Simulation summary

PET-OMAD-S (machine-learned potential) run on titanium digermanide (TiGe2) (space group I4/mmm) finished: mean atomic volume = 15.7 Å³/atom; vs observed: TiGe2 (Fddd): volume 15.97 Å³/atom (diffraction)
PBEsol run on iron monoboride (FeB) (space group Cmcm), +1.5% [010] uniaxial strain (remark: doubtful) finished: unit cell dimension a = 2.831 Å; vs observed: FeB (Cmcm): a = 2.951, b = 7.564, c = 2.953 Å (powder, X-ray diffraction, on the paper's own axes)
HSE06 run on Cu5Hg2Al (space group I4/mmm) finished: softest optical mode frequency at q = 0 (negative if unstable) = -34.25 cm⁻¹
PBEsol run on K2Na2PoTe (space group P4/nmm) finished: ΔEf = -0.91 eV per atom
r2SCAN+D3(BJ) run on Ta2Te3 (space group C2/m), +1% (001) biaxial strain finished: unit cell dimension a = 14.75 Å, b-axis lattice constant = 3.551 Å, lattice parameter c = 12.26 Å, mass per unit volume = 9.239 g/cm3, nearest-neighbor distance averaged over all atoms = 2.801 Å, shortest Te–neighbor distance in the first coordination shell = 2.772 Å; vs observed: Ta2Te3 (C2/m): b = 3.5, c = 12.237 Å (powder, Guinier X-ray diffraction, on the paper's own axes)
HSE06+D3 run on C7H8N4Te (space group P2_1), -3% (010) biaxial strain (remark: doubtful) finished: reciprocal of the direction-averaged inverse hole effective mass = 5.743 m0
PBEsol run on LaHfNbO6 (space group P312) finished: C33 = 148.5 GPa, C44 = 54.85 GPa, Voigt-Reuss-Hill Poisson ratio ν_VRH = 0.327, longitudinal wave speed cL in a polycrystal = 5.693 km/s, polycrystalline transverse sound velocity = 2.888 km/s, Debye temperature from elastic constants = 399.6 K
LAK run on LaPdAs (space group P-6m2) finished: calculated energy band gap = 0.00 eV
r2SCAN50 run on SbSe2 (space group C2/m) finished: calculated minimum vertical band gap = 3.345 eV
SCAN run on CaNiSi2 (space group Cmmm) (remark: doubtful: it includes the strain energy of another functional's geometry) finished: ΔEf = -0.57 eV per atom
PET-OMat-S (machine-learned potential) run on TaRuFeIn (space group F-43m) finished: incompressibility = 204 GPa
LAK run on CdHg2SSe2 (space group Imm2) finished: calculated minimum vertical band gap = 0.209 eV
r2SCAN run on chalcopyrite CuGaTe2 (space group I-42d), +3% uniaxial strain along [100] finished: conduction-band effective mass = 0.07 m0
PBEsol run on Hf2VCr2N5 (space group R3m) (remark: doubtful: the average over energy may be far from the value at the Fermi level itself, and can even change the other way) finished: D(E) averaged from about 0.2 eV below to about 0.2 eV above EF = 0.401 states/eV per atom
LAK run on Ba2SnZr3O9 (space group P4/mmm) (remark: doubtful: it includes the strain energy of another functional's geometry) finished: ΔEf = -3.29 eV per atom
PBEsol run on HfZrO4 (space group Cmmm), +1.5% shear strain between [100] and [001] (remark: doubtful) finished: conduction-band effective mass = 0.83 m0
r2SCAN run on CuAuAl2Te4 (space group I-4), at 2 GPa finished: reciprocal of the direction-averaged inverse hole effective mass = 0.315 m0
HSE06 run on LaPtGa2 (space group Cmmm) finished: D(E) averaged from about 0.2 eV below to about 0.2 eV above EF = 0.347 states/eV per atom
r2SCAN+D4 run on C2Cl4N3P (space group Cmcm), +1.5% (010) biaxial strain finished: total energy per atom referenced to zero strain = 0.465 meV atom⁻¹, mean in-plane stress σ∥ (positive = tensile) = 0.228 GPa
r2SCAN run on manganese(III) oxide (Mn2O3) (space group R-3), -3% (0001) biaxial strain, out-of-plane dimension fixed finished: largest atomic spin magnetic moment = 4.654 μB; vs observed: unstrained Mn2O3 (Pbca): ordered moment 3.3 μB (for Mn, 2 K, neutron powder diffraction)
SevenNet-0 (machine-learned potential) run on NaAu3GeTe4 (space group P-43m) (remark: without LO-TO splitting) finished: highest optical phonon frequency at Γ = 188 cm⁻¹
vdW-DF2 run on pyrochlore Lu2V2O7 (space group Fd-3m) finished: net magnetic moment μ = 0.18 μB per atom; vs observed: net moment 0.176 μB/atom (at 5 K, by magnetisation measurements, on a polycrystal)
EV93 run on C14H20CuF12N2O2 (space group P2/c), pressure: 1.5 GPa finished: calculated energy band gap = 1.13 eV
PET-MAD-S 1.6+D3(BJ) (machine-learned potential) run on Al2H2FBr3 (space group P3m1) finished: mean atomic volume = 15.2 Å³/atom
r2SCAN run on MgHg2S3 (space group Cc) finished: calculated minimum vertical band gap = 1.029 eV
r2SCAN run on Nb2Os3Sn2 (space group R3m), -3% uniaxial strain along [0001], other dimensions held (remark: doubtful: the gap is so narrow that the bands may be crossed or inverted) finished: calculated energy band gap = 0.12 eV
vdW-DF2 run on CuAu-ordered copper indium sulfide (space group P-4m2) finished: mean atomic volume = 24.3 Å³/atom; vs observed: CuInS2 (I-42d): volume 21.22 Å³/atom (diffraction)
rVV10 run on SbSeCl (space group P2_1/m) finished: mean atomic volume = 28.9 Å³/atom
LDA run on BaPbAl4O8 (space group Pm) (remark: doubtful: it includes the strain energy of another functional's geometry) finished: ΔEf = -3.13 eV per atom
PET-OMat-S (machine-learned potential) run on TiRuNi2Ge2 (space group P4mm) (remark: without LO-TO splitting) finished: highest optical phonon frequency at Γ = 300 cm⁻¹
r2SCAN run on PtCu6Al (space group P-6m2), lattice fixed to that of PtCu6In (remark: doubtful) finished: D(E) averaged from about 0.2 eV below to about 0.2 eV above EF = 0.342 states/eV per atom
rev-vdW-DF2 run on W3VS7Te (space group P3m1), nonmagnetic calculation finished: calculated energy band gap = 0.00 eV